First-principles data

## monoclinic ScYSrTe4 (P2/m), (111)-oriented surface
HSE06, as a correction to r2SCAN+rVV10 results
ionisation energy by HSE06: 4.88 eV
electron affinity by HSE06: 4.06 eV

## Ge4Se9 (Pca21), Al on Ge's site
the study of a defect (r2SCAN+rVV10, against HSE06's band edges) results
defect's formation energy in mid-gap, under the growth that favours it: 0.13 eV

## monoclinic Cs2TeSe4 (C2/m)
r2SCAN+rVV10 results
volume: 35.1 Å³ per atom

## tetragonal BiPd2Ca5 (I4/mcm), (001)-oriented surface
r²SCAN results
remark: on the Bi side of (001), S next to Ca, H to Bi and Ca
barrier to splitting adsorbed H2S in r2SCAN: 0.22 eV
energy of H2S's fragments side by side in r2SCAN: -0.97 eV
transition-state energy for splitting H2S in r2SCAN: -0.484 eV

## ZrRuP (Pnma), (210) surface
r²SCAN results
adsorption energy of H2O by r2SCAN: -1.00 eV
adsorption energy of NH3 by r2SCAN: -1.25 eV
adsorption energy of H2O less that of NH3 by r2SCAN: 0.253 eV

## monoclinic CuSi2Sb3 (Cc), (110)-oriented surface
r²SCAN results
surface energy: 0.67 J/m²

## pyrochlore Ti2Tm2O7
HSE06 results
remark: 4f levels left out
calculated band gap: 4.41 eV

## Ag2PbHgTe3S (Cm), (111) surface
r2SCAN+rVV10 results
surface energy: 0.34 J/m²

## cubic Pa3LiO8 (Pm-3m)
r²SCAN results
energy of a vacancy of O in a face: 5.43 eV

## ScAu (Pm-3m), neutral Au vacancy
r2SCAN with the RPA's correction results
energy of a vacancy of the most electronegative element with the RPA's correction: 2.20 eV

## trigonal Au6Ca2Sb (P-3)
r²SCAN results
volume: 21.6 Å³ per atom

## orthorhombic VLiRb2O4 (Cmc2_1)
r²SCAN results
magnetic moment: 0.00 μB per atom

## Eu2Ti2O7 (Fd-3m)
r²SCAN results
bulk modulus: 191 GPa

## hexagonal Nb2SiC (P6_3/mmc), treated as non-magnetic
r²SCAN results
volume: 13.9 Å³ per atom

## Sr23CdNi24O72 (Cm)
r2SCAN+U results
volume: 12.0 Å³ per atom

## TlSe-type GaInSe2, (110)-oriented surface
RPBE results
remark: relaxed again to a volume 14% larger than its try's
adsorption energy of CO by RPBE: -0.02 eV
adsorption energy of COOH by RPBE: 0.94 eV
adsorption energy of CO less that of COOH by RPBE: -0.96 eV

## monoclinic CdAg2S2 (P2_1/c)
r2SCAN+rVV10 results
magnetic moment: 0.00 μB per atom

## orthorhombic CaTlBr3 (Cmcm)
HSE06 results
calculated least direct gap: 4.69 eV

## orthorhombic Ir2MgPr2 (Immm)
r²SCAN results
density: 10.11 g/cm³
energy above competing phases: 0 meV/atom
states at Fermi level: 0.64 per eV per atom

## monoclinic ZnMg2S3 (Cc)
r²SCAN results
share of the equilibrium shape on its main form of face: 32 %
sphericity of the equilibrium shape: 0.90

## tetragonal Ga2SiS (I-42d)
DD-RSH-CAM with spin-orbit coupling results
calculated excess of the least direct gap over the band gap by DD-RSH-CAM: 0.19 eV

## cubic SnIn16As15 (I-43m), treated as non-magnetic
r2SCAN+rVV10 results
density: 5.60 g/cm³
cohesive energy: 3.18 eV/atom
states at Fermi level: 0.191 per eV per atom

## hexagonal HgO
r2SCAN+rVV10 results
volume: 16.0 Å³ per atom
lab value: HgO (Imm2): volume 16.13 Å³/atom (diffraction)

## tetragonal InAu3Pd4 (I4/mmm)
r²SCAN results
shear modulus: 43 GPa
Young's modulus: 119 GPa